DFT results

Calculations on InVP2Cl2 (Pm) (+1% biaxial strain in the (100) plane, other dimensions held) with rev-vdW-DF2 yield a calculated band gap of 0.2 eV. Calculations on marcasite-type ruthenium diphosphide (Pnnm) (uniaxial strain ∥ [100]: +1%) with GW (G0W0@PBE) yield a calculated band gap of 0.9 eV. In experiments on unstrained RuP2 (Pnnm), the band gap is 1.0 eV (powder, 300 K, handbook value).